- C (space group Fd-3m), +1.5% biaxial strain in the (111) plane: PBE static k value 5.9; vs expt.: unstrained C (Fd-3m): static permittivity = 5.7 (roughly)
- reidite (zirconium silicate), ε_biax = +0.5% in the (001) plane: PBE out-of-plane strain ε⊥ for the (001) orientation -0.469 %
- cubic strontium fluoride (space group Fm-3m, cubic): LDA cell volume per atom 15.1 Å3/atom; vs expt.: volume = 15.54 Å³/atom (diffraction)
- Ga2O2Se (space group I4/mmm, tetragonal): AM05 E_f -0.97 eV per atom
- Al3GaP4 (space group P-43m), +1.6% biaxial strain in the (111) plane: PET-OMat-S (machine-learned potential) cell volume per atom 21.4 Å3/atom
- rock-salt SnTe (space group Fm-3m): r2SCAN+SOC Hill shear modulus 29.92 GPa, VRH-averaged elastic modulus E 73.13 GPa, elastic stiffness constant C11 124.3 GPa, elastic stiffness constant C12 3.68 GPa, elastic stiffness constant C44 17.93 GPa, Poisson's ratio (Voigt–Reuss–Hill average) 0.222; vs expt.: shear modulus = 19.7 GPa (ultrasonic pulse echo), Young's modulus = 51.2 GPa (ultrasonic pulse echo), C11 = 112.5 GPa (298 K), C12 = 2.1 GPa (298 K), C44 = 9.69 GPa (298 K), Poisson's ratio = 0.3 (ultrasonic pulse echo)
- GeSi7 (space group R3), +1.6% biaxial strain in the (0001) plane: Tersoff (force field) strain energy 4.616 meV atom⁻¹, mean in-plane stress σ∥ (positive = tensile) 2.459 GPa
- smithsonite (zinc carbonate) (space group R-3c, rhombohedral), ε_biax = +3% in the (10-10) plane: PBE orientationally averaged effective hole mass (harmonic average) 1.619 m₀, strain energy 8.674 meV atom⁻¹, mean in-plane stress σ∥ (positive = tensile) 4.596 GPa
- Co3NiSi8 (space group R-3m, rhombohedral), uniaxially strained by +0.5% along [11-20]: PET-OMAD-S (machine-learned potential) cell volume per atom 12.6 Å3/atom
- Hf2Zr3O10 (space group R-3m), -1% uniaxial strain along [0001]: PBE cell volume per atom 11.0 Å3/atom
- ScGaBN3 (space group Cm): MACE-MPA-0 (machine-learned potential) E_f -0.81 eV per atom
- PbSnPBi (space group R3m, rhombohedral): PBE cell volume per atom 34.9 Å3/atom
- HfSnO4 (space group Cmmm), -0.5% uniaxial strain along [010]: PET-MAD-S 1.6 (machine-learned potential) (remark: without LO-TO splitting) highest Γ-point phonon frequency 784 cm⁻¹
- WMoTe4 (space group P-3m1, trigonal): HSE06@PBE calculated band gap 1.11 eV
- InGaSe2 (space group R3m, rhombohedral): PBE+D3(BJ) orientationally averaged effective hole mass (harmonic average) 0.120 m₀, Hill shear modulus 17.27 GPa, VRH-averaged elastic modulus E 43.15 GPa, elastic stiffness constant C11 74.95 GPa, elastic stiffness constant C12 21.68 GPa
- Cu3Bi (space group Fm-3m, cubic): r²SCAN density of electronic states g(E) within roughly 0.2 eV on either side of the Fermi level 0.318 states/eV per atom, mean Fermi speed 7.683 10⁵ m/s
- InSe (indium monoselenide) (space group I4/mcm, tetragonal): LDA cell volume per atom 25.7 Å3/atom
- RuCo5 (space group P2/m, monoclinic), uniaxially strained by -1% along [010]: PBE a-axis length 4.414 Å, unit cell dimension b 2.504 Å, cell length c 6.203 Å, ρ 9.586 g cm⁻³, average nearest-neighbor distance ⟨dNN⟩ 2.480 Å, smallest first-neighbour distance of cobalt 2.463 Å
- WCoAs (space group P4/nmm): r²SCAN magnetization M 0.02 μB/atom
- CdVO3 (space group Cmcm, orthorhombic), relaxed from Cmc2_1: revTPSS largest on-site spin moment 0.972 Bohr magnetons
- Ba2TiNbO6 (space group P4/mmm, tetragonal): SevenNet-l3i5 (machine-learned potential) Hill shear modulus 85.21 GPa, VRH-averaged elastic modulus E 216.3 GPa, elastic stiffness constant C11 279.0 GPa, elastic stiffness constant C12 98.56 GPa, elastic stiffness constant C13 96.61 GPa, elastic stiffness constant C33 264.5 GPa
- rock-salt tin arsenide: vdW-DF-C09 E_f -0.13 eV per atom
- Zr3Mo3GaSn (space group R3, rhombohedral), at a pressure of 3 GPa: PBEsol calculated band gap 0.00 eV
- HfWTi2O8 (space group Cmmm), -1% uniaxial strain along [100]: r²SCAN cell volume per atom 11.1 Å3/atom
- Co4HfZrSi4 (space group C2/m, monoclinic), ε_biax = +2% in the (010) plane: WC density of electronic states g(E) within roughly 0.2 eV on either side of the Fermi level 0.529 states/eV per atom
- SnSi7 (space group P-43m, cubic), at the lattice parameters of GeSi7: LDA vL (polycrystal) 7.559 km s⁻¹, vt (polycrystal) 4.205 km s⁻¹, θD^el 515.2 K
- Al2AsSb (space group R3m, rhombohedral), +2.4% [0001]/[1-100] shear strain: HSE06@PBE calculated band gap 1.07 eV
- Hf5TiN6 (space group C2/m): r²SCAN cell volume per atom 11.2 Å3/atom
- GeTaCSn (space group Pmm2), at 20 GPa: PBE distance from tantalum to the furthest atom in its first coordination sphere 2.013 Å, relative volume variation -15.66 %
- Li2NbAsO6 (space group R3, rhombohedral): LDA electron band mass 1.16 m₀
- YSbI6 (space group R3, rhombohedral): PBE+D3(BJ) calculated band gap 2.54 eV
- Sr2MnZn2F10 (space group C2/m): r²SCAN magnetization M 0.00 μB/atom